DFT results

1. 2H-germanium: PET-OMAD-S (machine-learned potential) average volume per atom 22.8 A^3/atom; vs measured: Ge (Fd-3m): volume = 22.63 Å³/atom (diffraction)
2. rhombohedral BeZnSe2 (R3m), uniaxial strain ∥ [0001]: +1%: DFT-PBEsol average volume per atom 19.7 A^3/atom
3. trigonal SnMo3S6Te2 (P3m1): r2SCAN+D3(BJ) average volume per atom 20.7 A^3/atom
4. trigonal HfSeTe (P3m1): vdW-DF3-opt1 average volume per atom 26.9 A^3/atom
5. NaBaSeF (P4/nmm): DFT-r2SCAN average volume per atom 24.3 A^3/atom
6. monoclinic Ge5Pb3C6 (Cm): DFT-r2SCAN average volume per atom 17.1 A^3/atom
7. LaNi2As2 (Fmmm): DFT-PBEsol average volume per atom 16.7 A^3/atom
8. tetragonal SrCa2NAs (P4/mmm): DFT-PBEsol average volume per atom 22.5 A^3/atom